formula, space group, case, theory, theoretical minimum direct energy gap [eV], expt.
InB5N3P3, Amm2, -, DFT (LDA), 0.300, -
cotunnite HfO2, Pnma, at 4.5 GPa, rSCAN, 3.920, "HfO2 (monoclinic, P21/c) at ambient pressure: smallest direct gap 5.61 eV (powder, 300 K, diffuse reflectance)"
tetragonal GeZrO₃, I4/m, -, DFT (LDA), 1.847, -
monoclinic SnGe₃O₈, P2, "[001] axis strained by +2%, remaining dimensions unchanged", DFT (PBEsol), 1.343, -
orthorhombic Ga₅P₂As₂Sb, Imm2, in the unit cell of Al₅P₂As₂Sb, DFT (r2SCAN), 0.816, -
cubic SnTiCaPbO₆, F4̄3m, -, hybrid DFT (HSE06), 4.843, -
trigonal Ge₃Si₅, P3m1, -1.5% isotropic strain within the (0001) plane, GW (G0W0 from PBE), 1.440, -
YAl2N3, P-3m1, on the lattice of InAl2N3, DFT (LDA), 0.246, -